{"compound": "tetragonal Zr₂Ru", "space_group": "I4/mmm", "method": "PBEsol", "lowest q = 0 optical phonon frequency ν_opt (minus sign if imaginary) [cm-1]": 154.3, "phonon-limited basal-plane resistivity at 300 K [μΩ cm]": 17.82, "phonon-limited resistivity along the c axis at 300 K [μΩ cm]": 45.93, "electron-phonon mass enhancement parameter λ": 0.504, "electronic MFP λe (T = 300 K) [nm]": 5.073}
{"compound": "orthorhombic MoRu₃", "space_group": "Pmm2", "method": "r2SCAN", "electron-phonon mass enhancement parameter λ": 0.745, "electronic MFP λe (T = 300 K) [nm]": 4.632}
{"compound": "tetragonal Cd₅OS₄", "space_group": "I-4m2", "method": "OFR2", "volume [Å^3/atom]": 22.9}
{"compound": "cubic Ta₂WIr", "space_group": "Fm-3m", "method": "HSE06", "remark": "doubtful", "near-Fermi-level density of states (DOS, window half-width ≈ 0.2 eV) [states/eV per atom]": 0.560, "average band velocity magnitude at EF [10⁵ m/s]": 5.035}
{"compound": "AlB2-type ZrB₂", "system": "+1.5% shear strain between [0001] and [1-100]", "method": "WC", "near-Fermi-level density of states (DOS, window half-width ≈ 0.2 eV) [states/eV per atom]": 0.109}
{"compound": "Ga2IBr3", "space_group": "Cm", "method": "rVV10", "electron effective mass m* [m_e]": 0.31}
{"compound": "tetragonal Au₃Cu", "space_group": "I4/mmm", "system": "+2.4% biaxial strain in the (100) plane", "method": "PBEsol", "volume [Å^3/atom]": 15.8, "experiment": "unstrained Au3Cu (Pm-3m): volume 17.07 Å³/atom (diffraction)"}
{"compound": "trigonal RbKPdC₂", "space_group": "P3m1", "method": "PBEsol", "lowest q = 0 optical phonon frequency ν_opt (minus sign if imaginary) [cm-1]": 43.03}